Simulation summary

We ran PBE on hexagonal silica (SiO2) (P6222) ((10-10) in-plane biaxial strain of -3%) and found that its calculated minimum vertical band gap is 5.852 eV. Experimentally, unstrained SiO2 (P42/mnm) has an optical gap of 8.75 eV (single crystal, 290 K, optical absorption threshold).